Calculated properties

When rock salt SrS ((110) in-plane biaxial strain of +3.6%) is calculated with GW (G0W0@PBE), the calculated E_gap is 4.09 eV. Experiment gives unstrained SrS (Fm-3m) a band gap of 4.1 eV.